Computed values

SevenNet-0 (machine-learned potential) gives K2ZnGeSe4 [P4/nbm] a lowest zone-center optical phonon frequency (negative if imaginary) of 34.76 1/cm.

PBEsol gives Co4Pt5 [I4/mmm, tetragonal] a mean density of states in a window of roughly ±0.2 eV centred on EF of 0.951 states/eV per atom, a DOS spin polarization near EF of -48.96 % and a largest atomic spin magnetic moment of 1.943 Bohr magnetons.

HSE06 predicts that Pt3Ni4Cu [I4/mmm, tetragonal] has a calculated E_gap of 0.0 eV.

TM predicts that V4Mo3Rh [P4/mmm, tetragonal] has a calculated E_gap of 0.0 eV.

vdW-DF3-opt2 gives C13H16Ru [P-1, triclinic] (pressure: 6 GPa) a volume per atom of 7 Å³/atom. In experiments on C13H16Ru (P-1) at ambient pressure, the volume is 8.54 Å³/atom (100 K, diffraction).

r2SCAN predicts that In2Au4SbP [I4/mmm] (remark: doubtful) has a mean density of states in a window of roughly ±0.2 eV centred on EF of 0.437 states/eV per atom.

HSE12 gives Hf4Zr2FeAs2 [Amm2] (-1% uniaxial strain along [010]) a calculated E_gap of 0.0 eV.

HSE12 gives Rb2KCu3Bi2 [R-3m] a calculated E_gap of 1.8 eV.

MACE-MPA-0 (machine-learned potential) gives copper aluminum ditelluride [Ama2, orthorhombic] a formation enthalpy of -0.3 eV/atom.

LDA gives A15 Zr3Au [Pm-3n, cubic] ((110) biaxial strain, ε = -3%) a mean density of states in a window of roughly ±0.2 eV centred on EF of 1.076 states/eV per atom.

r2SCAN+D3(BJ) predicts that C12H8AgN5O3 [C2, monoclinic] has a me* of 2.52 m_e.

SOGGA gives Sn4S5Se2Te [P3m1, trigonal] (remark: doubtful: it includes the strain energy of another functional's geometry) a formation enthalpy of -0.4 eV/atom.

EAM (force field) predicts that Ta6PdAu [P4/mmm] has a lowest zone-center optical phonon frequency (negative if imaginary) of 27.23 1/cm.

TM predicts that CsAuC2 [P42/mmc, tetragonal] has a me* of 0.34 m_e.

BEEF-vdW predicts that Mn4FeCo3 [Pmmm] has a magnetic moment of 1.9 μB per atom.

HSE06+D3 gives ZrSn2S6 [P-31c, trigonal] a density ρ of 4.059 g/cm^3, a ⟨dNN⟩ of 2.558 angstrom, a cell length a of 6.349 angstrom and a lattice constant c of 12.21 angstrom.

r2SCAN predicts that Ga4AlBAs6 [P3m1, trigonal] ((11-20) biaxial strain, ε = -2%) has a volume per atom of 21 Å³/atom.

r2SCAN+rVV10+SOC gives Cs3NbSe2Te2 [Fmm2, orthorhombic] a volume per atom of 44 Å³/atom.

LDA gives B4P3As [I-42m, tetragonal] a me* of 0.34 m_e.

PET-OMAD-S (machine-learned potential) predicts that Mg2Cd5S5Se2 [R3m, rhombohedral] has a lowest zone-center optical phonon frequency (negative if imaginary) of 37.69 1/cm.

PBEsol gives Na2NbVS4 [P-6m2] a lowest zone-center optical phonon frequency (negative if imaginary) of 57.74 1/cm.

PET-OMat-S (machine-learned potential) predicts that Pt6AgAuZn4 [I4/mmm, tetragonal] has a volume per atom of 15 Å³/atom.

rev-vdW-DF2 predicts that C10H4Cl5NO2S [P-1, triclinic] has a calculated smallest direct gap of 2.048 eV.

HSE06 predicts that La2Ir3CuGa4 [P-4m2, tetragonal] ((110) biaxial strain, ε = +2%) has a mean density of states in a window of roughly ±0.2 eV centred on EF of 0.559 states/eV per atom, a total energy per atom referenced to zero strain of 3.776 meV per atom and an average in-plane stress (σxx + σyy)/2 (tensile > 0) of 1.432 GPa.

MACE-MPA-0 (machine-learned potential) gives HfTaGe [I4/mmm] a stiffness matrix element C44 of 82.67 GPa and a Poisson's ratio from the Hill-averaged bulk and shear moduli of 0.335.

PBEsol predicts that Ca2In [P-62m, hexagonal] has a bulk modulus B0 of 30 GPa.

OFR2 gives W2FeB2 [P4/mbm, tetragonal] a volume per atom of 10 Å³/atom.

r2SCAN+rVV10 gives BeFe2Si [P4/mmm, tetragonal] a calculated E_gap of 0.0 eV.

HSE06 predicts that CuAlSSe [Cc] (P1 order with 67% unlike pairs) has an energy difference ΔE with respect to the I212121 ordered configuration of -3.486 meV per atom.

r2SCAN+D3(BJ) predicts that C16F8I2 [P21/c] (remark: doubtful) has a me* of 2.55 m_e.

r2SCAN predicts that K2CeAg2S4 [C2/m, monoclinic] ([001] axis strained uniaxially by -1.5%) has a volume per atom of 24 Å³/atom.

HSE06 predicts that Ca2ZrS2Se2 [I4/mmm] (at 1 GPa) has a calculated E_gap of 0.5 eV.